DFT results

Compound, Symmetry, lab value, Theory, Mean atomic volume [Å^3/atom]
WMo2O6, No. 136, -, GGA-PBEsol, 11
Mn2RhAuSb2, No. 115, -, LAK, 21
Ba4IrCuZn2, No. 187, -, GGA-PBEsol, 35
Li2AgPSe4, No. 121, -, r²SCAN, 23
Ti5Pt4Pd, P4/mmm, -, EAM (force field), 16
Zr2TiSnO8, No. 21, -, r²SCAN, 14
lanthanum fluorosulfide, No. 187, LaSF (P4/nmm): volume 18.96 Å³/atom (diffraction), HSE, 20
MoRh5Ga4, No. 123, -, PET-OMAD-S (machine-learned potential), 14
Hf6Ta2Si2GeC, No. 5, -, GGA-PBEsol, 17
H4NI, P4/nmm, -, BEEF-vdW, 15
Hf2Ni3CuAl2, No. 156, -, r²SCAN, 14
BaVNiAs2, No. 119, -, r²SCAN, 21
Pb6S5, No. 12, -, r²SCAN, 28
AgInZrTe3, No. 11, -, GGA-PBEsol, 28
HfW2Sn, No. 11, -, PET-OMat-S (machine-learned potential), 19
NbW3Co3NiGe4, Pm, -, SevenNet-0 (machine-learned potential), 14
IrCo2NiGa4, No. 166, -, GGA-PBEsol, 12
BaLuCuS3, No. 63, -, PET-MAD-S 1.6+D3(BJ) (machine-learned potential), 22
LiRhSe2, P-3m1, -, PET-MAD-S 1.6 (machine-learned potential), 18
Mo2Ir3Si4, No. 44, -, r²SCAN, 16
Sc3Cu, No. 62, -, r²SCAN, 21
TaTi2Fe3As3, No. 38, -, PET-OMat-S (machine-learned potential), 14
In3PAs2, No. 44, -, PET-MAD-S 1.6 (machine-learned potential), 27
RbGdSe2, No. 166, "volume 30.84 Å³/atom (153 K, diffraction)", HISS, 31
LiC2HO2, No. 2, "volume 9.79 Å³/atom (120 K, diffraction)", PET-OMAD-S (machine-learned potential), 10
anatase TiO2, I41/amd, "volume 11.35 Å³/atom (298 K, diffraction)", GGA-PBEsol, 11
LaRhGa4SiGe, No. 99, -, LDA, 18
Sc4NiPt3Pd4Zn2Cd2, No. 42, -, MACE-MPA-0 (machine-learned potential), 17
NbSe2Br2, No. 12, "volume 25.58 Å³/atom (293 K, diffraction)", HSE06+D3, 26
Ni5GeAs2, Immm, -, r2SCAN+rVV10, 12
wurtzstannite copper zinc germanium sulfide, -, -, r²SCAN, 19
ZnNa2SiSe4, No. 42, -, SevenNet-l3i5+D3(BJ) (machine-learned potential), 26